Computed values

When AlCuAg2 (I-4m2) is calculated with rVV10, the volume is 15.9 Å³ per atom.
When Al2InYN4 (C2/m) is calculated with PET-OMAD-S (machine-learned potential), the volume is 10.8 Å³ per atom.
We ran BLYP on L12 Pt3In (Pm-3m) and found that its volume is 17.7 Å³ per atom. When Pt3In (Pm-3m) is measured, the volume is 15.86 Å³/atom (diffraction).
When Heusler SnMnNi2 (Fm-3m) is calculated with PBE, the volume is 13.9 Å³ per atom. In experiments on SnMnNi2 (Fm-3m), the volume is 13.91 Å³/atom (diffraction).
When AuInSb2 (C2/m) is calculated with MACE-MPA-0 (machine-learned potential), the volume is 26.0 Å³ per atom.
When HgZnS2 (P3m1) is calculated with Stillinger-Weber (force field), the volume is 22.3 Å³ per atom.
When Mo4S3Se5 (P3m1) (-1.6% biaxial strain in the (0001) plane) is calculated with PBE+D3(BJ), the volume is 18.3 Å³ per atom.
When rutile NbO2 (P42/mnm) is calculated with LDA, the volume is 11.4 Å³ per atom. Experimentally, NbO2 (I41/a) has a volume of 11.68 Å³/atom (diffraction).